First-principles data

Ge2Sb2Te5 (Cm), (010) surface, 9.0 Å film; HSE06; ionization potential: 4.83 eV
ordered Hf0.75Zr0.25Se2 (P-3m1); PET-OMat-S+D3(BJ) (machine-learned potential); volume: 24.3 Å³/atom
V2Cl2FBr3, sheet; PBE (remark: doubtful); work function: 5.79 eV
wurtzite HgS (P63mc), (11-20) facet, 10.4 Å thin film; PET-MAD-S 1.6 (machine-learned potential) (remark: doubtful: the cells may differ in a second way, such as a distortion that only some of them made, so their differences needn't come from the stated change); surface energy: 0.16 J/m2
bcc Fe (Im-3m), (111) facet, 7.2 Å thin film; WC; density of states within about 0.2 eV of the Fermi level: 1.297 states/eV per atom; spin polarisation near the Fermi level: 11.77 %; largest spin moment on one atom: 2.657 μB
CdMg3SeTeS2 (Pmm2); WC (remark: doubtful: it includes the strain energy of another functional's geometry); energy of mixing from CdMg3SeTe3 and CdMg3SeS3 in the Pmm2 structure: 33.56 meV/atom
Zn3CdTe3Se (R3m); optB88-vdW (remark: doubtful: it includes the strain energy of another functional's geometry); formation energy: -0.55 eV/atom
AgAsO3 (C2/c); r2SCAN+D3(BJ)-ATM (remark: doubtful: it includes the strain energy of another functional's geometry); formation energy: -0.93 eV/atom
CaCH2O3Cl (C2/m), neutral C vacancy (V_{C}), simulation box of 32 atoms; HSE06@PBE; theoretical widest gap near the Fermi level: 4.384 eV; theoretical gap between filled and empty levels: 4.384 eV
A15 Nb3Pb (Pm-3n); WC; density of states within about 0.4 eV of the Fermi level: 1.186 states/eV per atom
InGaSeTe, sheet; revTPSS; theoretical widest gap near the Fermi level: 0.640 eV; theoretical gap between filled and empty levels: 0.640 eV
KNaBr2F8 (I422), neutral Br vacancy (V_{Br}), 24-atom supercell, elemental reference states; MACE-MPA-0+D3(BJ) (machine-learned potential); formation energy: 4.05 eV
Hf3Se5S (P31m); r2SCAN+D3(BJ); theoretical band gap: 0.91 eV
In2AlGaSb4 (Pm); LDA; highest zone-centre vibration of the computed cell: 307.5 cm⁻¹; energy of mixing from InGaSb2 and InAlSb2 in the Pmn21 structure: 1.127 meV/atom
Si3CGe2 (Imm2), +1.6% biaxial strain in the (001) plane, indexed on the ordered cell; PBE; density of states within about 0.4 eV of the Fermi level: 0.078 states/eV per atom
MgTa2O6 (Pmn21), P on the O site (P_{O}) (site 4 of 4), sublattice concentration 1/24; PBE; theoretical widest gap near the Fermi level: 1.427 eV; theoretical gap between filled and empty levels: 0.415 eV [expt.: MgTa2O6 (P42/mnm): optical gap = 4.28 eV (at an unstated temperature, from the absorption edge in transmission, on a single crystal)]
PbMgSe2 (R-3m); r2SCAN; formation energy: -1.02 eV/atom
SnPtS2Se2 (Pm); MACE-MPA-0+D3(BJ) (machine-learned potential); lowest optical phonon at the zone centre (negative if imaginary): 84.28 cm⁻¹
ordered Mg0.5Zn0.5Cl2 (C2/m), Bi on the Mg site (Bi_{Mg}), (100) biaxial strain ε = +1.6% ({0001} in hexagonal indices), substitution fraction 1/6; vdW-DF-C09; net spin moment of the cell: 1 μB; largest spin moment on one atom: 0.643 μB
ordered AgMg1.5Zn0.5 (P63/mmc); PET-OMAD-S (machine-learned potential); highest zone-centre vibration of the computed cell: 414.4 cm⁻¹
β-NaFeO2-type MgSiN2, (010) facet, 9.7 Å thin film; HSE06@PBE; theoretical band gap: 4.17 eV [expt.: bulk MgSiN2 (Pna21): band gap = 5.6 eV (X-ray emission and absorption)]
calcite-type GaBO3 (R-3c), Be substituting for B, 1 in 8; HSE06; theoretical widest gap near the Fermi level: 5.193 eV; theoretical gap between filled and empty levels: 0.417 eV; net spin moment of the cell: 1 μB; largest spin moment on one atom: 0.190 μB
YTh (P4/mmm); PET-MAD-S 1.6 (machine-learned potential); shear modulus (Hill average): 22.30 GPa; Young's modulus (Hill average): 54.62 GPa; energy of mixing from Th and Y in the Fm-3m structure: -7.949 meV/atom; Poisson's ratio (Hill average): 0.225; longitudinal speed of sound in a polycrystal: 2.750 km/s; transverse speed of sound in a polycrystal: 1.639 km/s
Sn2SSe3 (Pm); MACE-MPA-0+D3(BJ) (machine-learned potential); formation energy: -0.44 eV/atom